Cr2TiZr2N5 in R3m, No. 160 by GGA-PBEsol → calculated energy band gap 0.00 eV
Ca3Cu2O4Cl2 in I4/mmm, No. 139, (100)-plane biaxial strain: -1% by LDA → calculated energy band gap 0.00 eV [measured: unstrained Ca3Cu2O4Cl2 (I4/mmm): band gap 1.4 eV (single crystal, 77 K, scanning tunnelling spectroscopy)]
WAs2 (tungsten diarsenide) in C2/m, No. 12 by SCAN+rVV10 → calculated energy band gap 0.00 eV
AlGaN2 in P3m1, No. 156, P3m1-type order, 38% pairs of dissimilar atoms by WC → calculated energy band gap 2.83 eV
PdIn2 in I4/mcm, No. 140 by HSE12s → calculated energy band gap 0.00 eV
ZnAlPSe in R3m, No. 160 by HSE → calculated energy band gap 2.95 eV
PbGa2Se2Te2 in Cccm, on the lattice of BaGa2Se2Te2 by HISS → calculated energy band gap 2.08 eV
Mg2SnHg2Te5 in R3m, No. 160 by GGA-PBEsol → calculated energy band gap 0.00 eV
FePdS2 in P-6m2, No. 187, -3% axial strain along [0001] at fixed cross-section by LDA → calculated energy band gap 0.00 eV
W2NiPt in Pmm2, at 2 GPa by HSE03+SOC → calculated energy band gap 0.00 eV
MgCd3O4 in Pmmm, No. 47, (001)-plane biaxial strain: +3% by HSE → calculated energy band gap 1.18 eV
NaTaF6 in P42/mcm, +2.25% shear strain between [001] and [110] by HSE → calculated energy band gap 8.49 eV
HfTi3C3Si in R3m, No. 160, +0.5% uniaxial deformation along [0001] by HSE → calculated energy band gap 0.00 eV
In3GaN3Sb in P3m1, No. 156, +0.5% uniaxial deformation along [0001] by HSE → calculated energy band gap 0.00 eV
Ca3Sc2O7 in I4/mmm, No. 139, keeping the Ba3Sc2O7 lattice by r²SCAN → calculated energy band gap 0.00 eV
CdZnSe2 in P3m1, -2.4% biaxial strain in the (0001) plane by GGA-PBEsol → calculated energy band gap 0.57 eV [measured: unstrained CdZnSe2 (alloy, F-43m): band gap 2.1 eV (experimental value quoted from Adachi's 2009 compilation)]
Sc6SiC2I6 in C2/m, No. 12 by r2SCAN+D3(BJ) → calculated energy band gap 0.37 eV
t-hafnium oxide, -1.6% uniaxial deformation along [110] by r²SCAN → calculated energy band gap 5.26 eV [measured: unstrained HfO2 (phase not stated): band gap 5.68 eV (approximate value)]
BaZnGe2O6 in R-3, No. 148, keeping the SrZnGe2O6 lattice by WC → calculated energy band gap 2.91 eV
stannite Ag2ZnSiSe4, (001)-plane biaxial strain: -1.5% by HSE → calculated energy band gap 1.43 eV
AuAg in Pm-3m, No. 221 by HSE → calculated energy band gap 0.00 eV
ZnCd3S4 in I-42m, No. 121 by r²SCAN → calculated energy band gap 1.72 eV
Ta5Nb4 in Fmmm, No. 69 by GGA-PBEsol → calculated energy band gap 0.00 eV
Li2AlGaSSe3 in P1, No. 1 by GGA-PBEsol → calculated energy band gap 2.69 eV